Simulation summary

Formula & Space group & System & Functional & Remark & Result & measured \\
\hline
half-Heusler CuMgSb & - & - & PBEsol+SOC & - & resistivity rise at 300 K 0.36 % per K; resistivity at 77 K 3.5 μΩ cm; current weighted mean free path at 300 K 23 nm; Drude lifetime at 300 K 32 fs; electronic thermal conductivity by Wiedemann Franz at 300 K 36 W/(m K); plasma energy 2.7 eV & - \\
PbSnTe$_2$ & P4/mmm & - & r2SCAN+rVV10 & has imaginary modes; without LO-TO splitting & highest zone-center phonon 83 cm-1 & Pb0.5Sn0.5Te (alloy, cubic rocksalt, Fm-3m): highest zone-centre phonon = 29.04 cm⁻¹ (5 K, inelastic neutron scattering) \\
InPt$_2$SbZr$_2$ & I$\bar{4}$2d & - & r2SCAN meta-GGA & - & elastic constant (C11) 219 GPa; elastic constant (C12) 104 GPa; elastic constant (C13) 104 GPa; elastic constant (C33) 216 GPa; elastic constant (C44) 71.8 GPa; elastic constant (C66) 72.1 GPa & - \\
LaZnSn & P63/mmc & - & r2SCAN meta-GGA & - & mean linear thermal expansion (100 K) 9.9 ppm/K; mean linear thermal expansion (200 K) 11.8 ppm/K; mean linear thermal expansion (300 K) 12.2 ppm/K; mean linear thermal expansion (400 K) 12.4 ppm/K; mean linear thermal expansion (500 K) 12.5 ppm/K; mean linear thermal expansion (700 K) 12.6 ppm/K & - \\
Ag$_2$CdSSe$_3$Sn & Cm & - & HSE06+SOC & - & undoped Seebeck coefficient (600 K) -458 μV/K; undoped Seebeck coefficient (900 K) -310 μV/K & - \\
Ba$_4$Ga$_2$O$_7$ & P2$_1$/c & - & r2SCAN meta-GGA & - & static dielectric constant 23.7 & - \\
GaLiSi & F$\bar{4}$3m & - & r2SCAN+SOC & The undoped crystal's own electrons and holes change the coefficient by 10 μV/K or more up to 10¹⁹ per cm³ at 600 K and up to 10²⁰ at 900 K, and the second set's often at heavier doping and lower temperature too. Those values hang on the gap, and on giving electrons and holes the same relaxation time. r2SCAN usually makes a gap too narrow. HSE06 gives these bands a gap of 0.54 eV & undoped conductivity over relaxation time (300 K) 0.013 ×10¹⁸ per Ω m s; undoped conductivity over relaxation time (600 K) 0.70 ×10¹⁸ per Ω m s; undoped conductivity over relaxation time (900 K) 3.3 ×10¹⁸ per Ω m s & - \\
CdP$_2$Si & I$\bar{4}$2d & - & r2SCAN+SOC & - & undoped conductivity over relaxation time (a, 900 K) 0.00031 ×10¹⁸ per Ω m s; undoped conductivity over relaxation time (c, 900 K) 0.00022 ×10¹⁸ per Ω m s & - \\
Ba$_3$Fe$_2$O$_6$ & I4/mmm & temp. 300 K & r2SCAN+U & - & lattice thermal conductivity within one 100 nm grain (a) 4.2 W/(m K); lattice thermal conductivity within one 100 nm grain (b) 4.2 W/(m K); lattice thermal conductivity within one 100 nm grain (c) 2.1 W/(m K) & - \\
Ag$_2$S$_3$SeY$_2$ & Cm & temp. 300 K & r2SCAN meta-GGA & - & frequency below which heat is carried in 100 nm grains (50%) 50 cm-1; frequency below which heat is carried in 100 nm grains (90%) 142 cm-1 & - \\
O$_9$V$_4$ & C2/m & - & r2SCAN+U & without LO-TO splitting & highest zone-center phonon 1062 cm-1 & - \\
AlInO$_3$ & P6$_3$/mmc & holes in the valence band & HSE06+SOC & - & Seebeck coefficient at 600 K (doping 1e+18 per cm³) 817 μV/K; Seebeck coefficient at 600 K (doping 1e+19 per cm³) 619 μV/K; Seebeck coefficient at 600 K (doping 1e+20 per cm³) 421 μV/K; Seebeck coefficient at 600 K (doping 1e+21 per cm³) 231 μV/K & - \\